GeP [C2/m] / HSE06@PBE / calculated band gap 0.74 eV; vs measured: band gap 0.9 eV